First-principles data

At the WC level, TiPt3Si4 (space group Pm) ((001) plane strained biaxially by -1.5%) shows a calculated bandgap of 0.00 eV.

At the HSE03 level, a 2D slab of GeSb2STe3 (in-plane uniaxial ε = -3%, ⊥ shortest lattice translation) shows a calculated bandgap of 0.48 eV.

At the r²SCAN level, HfO2 (space group P42/nmc) (+1.6% biaxial strain in the (001) plane, other dimensions held) shows a calculated bandgap of 4.59 eV. When unstrained HfO2 (monoclinic, P21/c) is measured, the band gap is 5.54 eV (single crystal, optical measurement quoted from earlier work).

According to SCAN, Fe2CoNi (space group P4/mmm) has a calculated bandgap of 0.00 eV.

At the r²SCAN level, ordered GaP0.5As0.5 (space group P-4m2) (in the Al2PAs lattice) shows a calculated bandgap of 1.51 eV. Measurements on unstrained GaP0.5As0.5 (alloy, F-43m) find a band gap of 2.0 eV (300 K).

At the HSE06 level, ordered In0.5Al0.5P0.5Sb0.5 (space group Pmm2) shows a calculated bandgap of 0.68 eV.

At the PBE level, Al3BN4 (space group Cmc21) shows a calculated bandgap of 3.73 eV.

According to PBE0@PBE, Ba3B2N4 (space group P212121) has a calculated bandgap of 4.32 eV.

At the HSE06 level, NbBi (space group I41md) (+1.6% biaxial strain in (001), no Poisson relaxation) (remark: doubtful: the step to a band edge, which was taken from another method's bands, may not hold here) shows a calculated bandgap of 0.00 eV.

At the HSEsol level, GaAlNSb (space group P3m1) shows a calculated bandgap of 0.00 eV.

According to PBEsol, tetragonal TiRh has a calculated bandgap of 0.00 eV. Measurements on TiRh (phase not stated) find a band gap of 0 eV (a metal, no gap).

At the GFN1-xTB (tight binding) level, AuCu5I6 (space group P3m1) ((11-20) plane strained biaxially by -1%) shows a calculated bandgap of 1.93 eV.

According to PBEsol, MgCdTe2 (space group R3m) has a calculated bandgap of 1.28 eV.

According to WC, a 2D slab of ordered SnS1.25Se0.75 (+4.8% in-plane biaxial strain) has a calculated bandgap of 1.11 eV.

According to PBE0, CsRbMnCl4 (space group I4mm) (collinear AFM, moments changing sign from one (101) plane to the next) has a calculated bandgap of 5.59 eV.

According to PBE, Cr3Mn3Pt2 (space group P-6m2) has a calculated bandgap of 0.00 eV.